Calculated properties

Ge1 Pt1 Zr1 (F-43m, #216); HSE06 hybrid DFT; calculated energy band gap: 1.59 eV
C2 F5 La1 N4 Ra3 (Cm, #8); HSE06 hybrid DFT; mean atomic volume: 17.7 Å^3/atom
Th3AsN3 (R-3), (10-11) surface; r2SCAN meta-GGA; surface energy per unit area: 0.98 J m-2
F7 K1 Rb2 Zn2 (I4/mmm, #139); r2SCAN meta-GGA; K<sub>0</sub>: 57 GPa
Li1 Se2 Sn1 (Cm, #8); HSE06 hybrid DFT; calculated direct gap E<sub>g</sub>^dir: 2.19 eV
Fe5 Ga2 Si1 (I4/mmm, #139); r2SCAN meta-GGA; net spin moment: 0.00 μB per atom
SiSe2 (P21/c); r2SCAN+rVV10; D<sub>calc</sub>: 3.80 g/cc; formation energy with respect to competing phases: -500 meV per atom; cohesive energy of the solid: 3.91 eV per atom [lab value: SiSe2 (Ibam): density 3.65 g/cm³; SiSe2 (phase not stated): cohesive energy 3.61 eV per atom (heats of formation)]
Mg2SnGeP4 (I-4); r2SCAN meta-GGA; net spin moment: 0.00 μB per atom
K2PbIn2O6 (C2/m); r2SCAN meta-GGA; K<sub>0</sub>: 76 GPa
Ba2CoH6 (Fm-3m), double counting: fixed, kelvin: 600; r2SCAN+DMFT at 600 K with a fixed double counting, paramagnetic; charge gap of the paramagnetic DMFT solution: 0.0 eV; DMFT mass enhancement: 1.33
C1 Cu1 N1 S1 (P6<sub>3</sub>mc, #186); HSE06 hybrid DFT; calculated direct gap E<sub>g</sub>^dir: 3.64 eV [lab value: C1 Cu1 N1 S1 (rhombohedral beta-C1 Cu1 N1 S1, R3m): smallest direct gap 3.84 eV (film, UV-vis absorption)]
Ba2 Ge1 Si2 Zn1 (Fmmm, #69); r2SCAN meta-GGA; mean atomic volume: 26.3 Å^3/atom
B2 Ca2 Co1 Fe1 (P-4m2, #115); r2SCAN meta-GGA (remark: not an altermagnet); spin polarisation of the current along its most favourable direction: 0.00 %; largest altermagnetic splitting between spin-up and spin-down bands: 0.00 eV; average altermagnetic spin splitting: 0.000 eV
ScP5 (P21/m); HSE06 hybrid DFT; calculated direct gap E<sub>g</sub>^dir: 1.18 eV
Ca1 Co2 H6 (Pmma, #51); r2SCAN meta-GGA; net spin moment: 0.00 μB per atom
As4 Si3 (I-42m, #121); r2SCAN meta-GGA; mean atomic volume: 21.8 Å^3/atom